r²SCAN predicts that the (012) surface of HgGaSbTe (space group I212121) has an ionization potential of 5.0 eV.

r²SCAN gives a (100)-oriented tetragonal Th3Si2 surface (space group #127) a work function φ of 2.9 eV.

r2SCAN+rVV10 gives rhombohedral ErSiO (space group #166) a compression modulus of 122 GPa.

r2SCAN+rVV10 gives a (211)-oriented cubic Au3CsTe3 surface (space group #223) a γ_surf of 0.3 J/m².

r2SCAN+rVV10, with independent particles gives Sc6NiTe2 (space group P-62m) an imaginary part of the film's refractive index at 365 nm of 2.17 and an index of refraction of the film at 365 nm of 2.42.

r2SCAN, with independent particles gives ThCr2Si2-type KNi2Se2 (space group I4/mmm) an imaginary part of the film's refractive index at 248 nm of 1.26 and an index of refraction of the film at 248 nm of 2.26.

Boltzmann equation in r2SCAN predicts that trigonal CdMg2O3 (space group #164) has a Wigner coherence term as a fraction of the total lattice thermal conductivity at 300 K (r2SCAN, Boltzmann transport) of 3.72 %, an anisotropy factor κ_lat(max)/κ_lat(min) at T = 300 K from the BTE with the r2SCAN meta-GGA of 1.46, a lattice thermal conductivity along the least conductive direction at 300 K (r2SCAN) of 8.01 W m⁻¹ K⁻¹, a mean ratio of phonon line width to phonon frequency at 300 K (DFT-BTE, r2SCAN) of 1.87 % and a mean κ_lat at T = 300 K obtained by solving the phonon Boltzmann equation with r2SCAN force constants of 10.45 W m⁻¹ K⁻¹.

r2SCAN+rVV10 predicts that the (001) surface of Cs2Cd3Te4 (space group Ibam) (remark: may be polar) has a γ_surf of 0.7 J/m².

r2SCAN+rVV10 predicts that monoclinic NbTaSe3 (space group #11) has a compression modulus of 81 GPa.

r2SCAN+rVV10 predicts that a (10-17)-oriented rhombohedral InScS3 surface (space group #161) (remark: may be polar) has a γ_surf of 0.8 J/m².

r2SCAN+rVV10 predicts that wurtzite MgTe (space group P63mc) (remark: without LO-TO splitting) has a highest optical phonon frequency at Γ of 269 cm-1.

HSE06 predicts that Zn2TiON2 (space group P63mc) has a calculated direct band gap of 3.82 eV.

HSE06 gives monoclinic Mg2Ge3O8 (space group #12) (temperature: 300) a HSE06 κph(300 K) along the crystallographic c axis from the Peierls–Boltzmann equation of 23.98 W m⁻¹ K⁻¹.

HSE06 predicts that orthorhombic LiRbO (space group #62) has a position of the strongest Raman peak above 50 cm⁻¹ (HSE06) of 522.4 cm-1, a HSE06 differential Raman cross section per unit volume of the most intense peak above 50 cm⁻¹ of 22.8 10⁻⁹ per cm and steradian, a HSE06-calculated total Raman efficiency S_tot for shifts above 50 cm⁻¹ without LO lines of 72.7 10⁻⁹ per cm and steradian, a fraction of the total integrated Raman intensity in the strongest peak (HSE06) of 31 % and a highest zone-centre vibrational wavenumber from HSE06, excluding the LO shift of 678 cm-1.

r²SCAN predicts that a (210)-oriented tetragonal W8Ti7 surface (space group #136) has a γ_surf of 2.8 J/m².

Boltzmann equation in r2SCAN, with Al's mass set to 69.7 gives ferroelectric barium aluminum oxide (temperature: 300, mass of: Al, mass: 69.7) a relative coherence contribution to the lattice thermal conductivity at 300 K (BTE, r2SCAN, one element's mass changed) of 69.24 %, a relative weight of four-phonon processes in the scattering of heat-conducting phonons at 300 K after changing the mass of one atomic species (r2SCAN Boltzmann transport) of 23.6 %, a κ-weighted median phonon MFP at 300 K with mass substitution on one element (Boltzmann transport, r2SCAN meta-GGA) of 0.9 nm, a BTE-calculated LTC along the a axis at 300 K using r2SCAN with one element assigned a different mass of 0.92 W m⁻¹ K⁻¹, a b-direction κph at 300 K from the Peierls–Boltzmann equation at the r²SCAN level, with one element assigned a different atomic mass of 0.92 W m⁻¹ K⁻¹ and a r²SCAN Boltzmann transport lattice thermal conductivity κ_lat along c at 300 K with an artificial mass for one element of 1.69 W m⁻¹ K⁻¹.

r²SCAN gives monoclinic RuTiCa2O6 (space group #14) an energy relative to competing phases of 0 meV per atom and a density of states at the Fermi level of 0.15 per eV per atom.

r²SCAN predicts that orthorhombic PtPdB (space group #43) has a compression modulus of 230 GPa.

r²SCAN gives monoclinic Zr5As2Te4 (space group #12) a V/N of 25 A^3/atom.

r²SCAN gives orthorhombic PtPa2 (space group #69) a compression modulus of 142 GPa.

r2SCAN+rVV10 predicts that tetragonal ordered Mg0.2Zn0.8Te (space group #82) has a V/N of 29 A^3/atom.

r2SCAN0 gives zinc aluminate spinel (space group #227) (remark: without LO-TO splitting) a highest optical phonon frequency at Γ of 811 cm-1. Measurements on it find a highest zone-centre phonon of 758 cm⁻¹ (single crystal, Raman).

r²SCAN predicts that rock-salt YN (space group Fm-3m) (remark: or more) has a smallest splitting between the lowest and next conduction bands near the conduction band minimum of 5.00 eV and an interband spacing to the next-higher band at the electron band edge of 5.00 eV.

PBEsol gives CrB-type NbB (space group Cmcm) a magnetic moment per atom of 0.0 Bohr magnetons per atom.

r²SCAN gives monoclinic Ca2SrLi4Si2N6 (space group #12) a V/N of 11 A^3/atom.

r²SCAN gives tetragonal Pd6Ca2As5 (space group #139) an enthalpy of formation of -0.7 eV per atom.

r2SCAN+DMFT at 600 K with a fixed double counting, paramagnetic, with an assumed rate for phonons predicts that cubic CoMn7 (space group #229) has a ρ_DMFT(600 K) of 119 uOhm cm and a DMFT Seebeck coefficient at 600 K of -5.8 uV/K.

r2SCAN, with HSE06's ε∞ gives Gd6TeO12 (space group R-3) a highest zone-centre phonon wavenumber with the longitudinal-optical (LO) correction of 685 cm-1 and a refractive index for light polarised along the slowest principal axis of 1.97.

an independent-particle absorption spectrum (r2SCAN+rVV10, shifted to HSE06's gap) predicts that cubic ordered Mg0.75Cd0.25Te (space group #215) has an E(α = 1 μm⁻¹) of 2.78 eV, a long-wavelength birefringence in the independent-particle approximation of 0.000, a spread of the absorption onset energy E_onset between polarisations of 0.00 eV, a long-wavelength refractive index (IPA) of 2.36, an ε∞ (IPA) of 5.56 and a calculated optical absorption edge minus bandgap of 0.03 eV.

phonons alone in r2SCAN, at 300 K predicts that TiNbB2 (space group Amm2) has a r2SCAN electron mean free path at 300 K of 8.8 nm.

r²SCAN gives tetragonal SrLi2GeS4 (space group #121) an enthalpy of formation of -1.4 eV per atom.

r²SCAN predicts that tetragonal Gd2SrSe4 (space group #122) has a mass density of 6.68 g/cm³, an energy relative to competing phases of 48 meV per atom and an atomization energy per atom of 5.03 eV per atom.